formula  space group  case  functional  remark  result  observed
Mn$_{4}$ZrFe$_{5}$  P4/mmm  at a pressure of 6 GPa  PBEsol  -  bulk modulus B$_{0}$ 254 GPa  -
Cu3Bi  Pmmn  -  PET-OMat-S (machine-learned potential)  -  arithmetic mean of the Voigt and Reuss shear moduli 29.26 GPa; Hill Young's modulus E$_{H}$ 78.92 GPa; Poisson's ratio from the Hill-averaged bulk and shear moduli 0.348; longitudinal wave speed c$_{L}$ in a polycrystal 3.523 km/s; polycrystalline shear wave velocity 1.699 km/s; Θ$_{D}$ (elastic) 223.9 K  -
Ba2PtNi3  R-3m  -2% uniaxial strain along [0001]  r2SCAN  -  cell volume per atom 18.6 Å3/atom  -
CBr$_{2}$S$_{4}$  Pna2$_{1}$  -  rVV10  -  computed minimum vertical band gap 1.629 eV  -
ε-Ti$_{2}$N  -  under biaxial strain of -1.2% in the (100) plane  PET-OMAD-S (machine-learned potential)  -  cell volume per atom 11.9 Å3/atom  unstrained Ti2N (P42/mnm): volume = 12.37 Å³/atom (diffraction)
Y$_{4}$SiGeS$_{2}$  Cmmm  -  PET-MAD-S 1.6 (machine-learned potential)  -  cell volume per atom 23.5 Å3/atom  -
SrAgAsS$_{4}$  I-4  -  r²SCANh  -  computed band-gap energy 2.88 eV  -
In$_{6}$N$_{3}$PAs$_{2}$  P3m1  P3m1 site ordering, fraction of unlike pairs = 0%  r2SCAN  -  DOS within ~0.4 eV of E$_{F}$ 0.085 states/eV per atom; energy per atom referenced to the P3m1-ordered phase with 33% unlike pairs -27.50 meV per atom  -
GaAl$_{3}$P$_{2}$Sb$_{2}$  Amm2  uniaxial [001] strain of -2%  HSE06  -  computed minimum vertical band gap 1.133 eV; directionally averaged hole effective mass (harmonic mean) 0.226 m₀; energy relative to the unstrained structure 2.326 meV per atom; uniaxial normal stress (compression negative) -1.484 GPa  -
Rh$_{3}$PtAl$_{4}$  Pmmm  -  HSE06  -  enthalpy of formation -1.28 eV atom⁻¹  -
BeAu$_{2}$F$_{4}$  I-42m  -  HSE06  -  computed band-gap energy 0.87 eV  -
Mn$_{4}$Co$_{3}$Fe  P4/mmm  -  PBEsol  -  DOS within ~0.2 eV of E$_{F}$ 0.957 states/eV per atom; electron spin polarization in an energy window around E$_{F}$ 79.64 %; highest spin magnetic moment among all atomic sites 2.706 μB; magnetocrystalline anisotropy energy (positive for an easy axis) -0.010 meV per atom; uniaxial magnetocrystalline anisotropy constant K$_{u}$ (positive for easy axis) -0.142 MJ/m³; μ$_{orb}$ of the most magnetic element 0.015 μB  -
LaLuSbBi  R3m  -  AM05  -  DOS within ~0.2 eV of E$_{F}$ 0.164 states/eV per atom; mean Fermi velocity ⟨v$_{F}$⟩ 5.854 10⁵ m/s  -
SbGaF6  R-3  -  AM05  doubtful  directionally averaged hole effective mass (harmonic mean) 2.180 m₀  -
MnCo$_{4}$Ga$_{3}$  Pmmm  under biaxial strain of +0.8% in the (100) plane  PBEsol  -  length of lattice vector a 2.850 Å; lattice constant b 4.033 Å; lattice parameter c 8.066 Å; mass per unit volume 8.954 g cm⁻³; mean nearest-neighbour distance 2.452 Å; minimum distance from Mn to its nearest neighbors 2.465 Å  -
Sn$_{2}$Pt$_{2}$S$_{6}$TeSe  P1  -  r²SCAN+D3(BJ)  -  mass per unit volume 6.408 g cm⁻³; mean nearest-neighbour distance 2.454 Å; length of lattice vector a 6.634 Å; lattice constant b 6.895 Å; lattice parameter c 7.349 Å; mean first-shell distance at the Sn site 2.584 Å  -
IrAlO$_{4}$  Cmmm  -  PBEsol  -  cell volume per atom 9.8 Å3/atom  -
CdOsF$_{6}$  R-3  -  PBEsol  -  enthalpy of formation -1.79 eV atom⁻¹  -
HfTiNi$_{2}$Si$_{2}$  Amm2  under biaxial strain of +3% in the (001) plane  SCAN  doubtful: the average over energy may be far from the value at the Fermi level itself, and can even change the other way  DOS within ~0.2 eV of E$_{F}$ 0.587 states/eV per atom  -
UPdSb2  P4/nmm  -  r2SCAN  doubtful: the run may have ended in a false, metastable or unconverged electronic or spin state  DOS within ~0.4 eV of E$_{F}$ 1.085 states/eV per atom; highest spin magnetic moment among all atomic sites 2.188 μB  -
ZnS  P6$_{3}$/mmc  -  r2SCAN  -  E − E$_{WZ}$ 337.5 meV per atom  -
Pt2Fe5Pd3  P2/m  -  PBEsol  -  average of the 12 shortest interatomic distances from the Pt site 2.660 Å  -
Ga$_{2}$SnTe  I-42d  uniaxial [100] strain of +1.5%  r2SCAN  -  lattice parameter c 12.44 Å; mass per unit volume 5.320 g cm⁻³; mean nearest-neighbour distance 2.661 Å; minimum distance from Te to its nearest neighbors 2.759 Å; distance from Te to its farthest first-shell neighbor 2.766 Å; average lateral strain -0.470 %  -
Ti$_{4}$MnAu$_{3}$  P4/mmm  lattice parameters set to Ti$_{4}$MnCu$_{3}$ values  PBEsol  -  magnetic moment per atom 0.02 Bohr magnetons per atom  -